First-principles data

We ran rSCAN on Al2BN2P in #156 (remark: doubtful: it includes the strain energy of another functional's geometry) and found that its ΔEf is -0.86 eV/atom.
When BaSr2Sc2O6 in I4/mmm is calculated with r2SCAN+D3(BJ)-ATM, the ΔEf is -3.38 eV/atom.
We ran optB88-vdW on Ag3In5 in #47 (remark: doubtful: it includes the strain energy of another functional's geometry) and found that its ΔEf is 0.06 eV/atom.
We ran SevenNet-l3i5 (machine-learned potential) on TaNi5 in #123 and found that its ΔEf is -0.07 eV/atom.
When Ga5NAs3P in R3m is calculated with PET-OMat-S (machine-learned potential), the ΔEf is -0.20 eV/atom.
When Mg3Al2S6 in R3 is calculated with PET-OMAD-S (machine-learned potential), the ΔEf is -1.24 eV/atom.
When TeAsBr in P3m1 is calculated with PET-MAD-S 1.6+D3(BJ) (machine-learned potential), the ΔEf is -0.35 eV/atom.
When Mg2SiTe4 in #121 is calculated with SevenNet-l3i5+D3(BJ) (machine-learned potential), the ΔEf is -0.45 eV/atom.
We ran HSE06 on CoPdCu4Zn6 in #139 and found that its ΔEf is -0.13 eV/atom.
We ran r²SCAN on Mo2Ga2C in #194 and found that its ΔEf is -0.17 eV/atom.
When Pb2Cd2SeTe3 in #139 is calculated with PET-MAD-S 1.6 (machine-learned potential), the ΔEf is -0.47 eV/atom.
When AgAl3 in #194 is calculated with PBEsol, the ΔEf is 0.16 eV/atom.
When ZrScZn4 in #186 is calculated with r²SCAN, the ΔEf is -0.34 eV/atom.
When MgSnBi2 in #123 is calculated with PET-OMat-S (machine-learned potential), the ΔEf is 0.03 eV/atom.
We ran SCAN on HfMo2VO8 in #21 (remark: not the ground state; doubtful: it includes the strain energy of another functional's geometry) and found that its ΔEf is -2.58 eV/atom.
We ran r²SCAN on Sb4AlN3As2 in #8 and found that its ΔEf is 0.12 eV/atom.
When Y5Te7 in #12 is calculated with MACE-MPA-0 (machine-learned potential), the ΔEf is -1.43 eV/atom.
When Rb2PbSb2 in #72 is calculated with LDA, the ΔEf is -0.27 eV/atom.
When FePt3 in I4/mmm is calculated with PBEsol, the ΔEf is -0.15 eV/atom. Experiment gives FePt3 (Pm-3m) a formation enthalpy of -82.78 kJ/mol (high-temperature direct synthesis calorimetry).
We ran BLYP on NaAg2LaP2 in #164 (remark: doubtful: it includes the strain energy of another functional's geometry) and found that its ΔEf is -0.65 eV/atom.
When Ca2SiS4 in #11 is calculated with PBEsol, the ΔEf is -1.55 eV/atom.
We ran PBEsol on Co2PtFe4 in #107 and found that its ΔEf is -0.02 eV/atom.
We ran AM05 on Cd4HgO5 in #12 (remark: doubtful: it includes the strain energy of another functional's geometry) and found that its ΔEf is -1.09 eV/atom.
When SnHfS3Te in #156 is calculated with HSE06 (remark: doubtful: it includes the strain energy of another functional's geometry), the ΔEf is -0.92 eV/atom.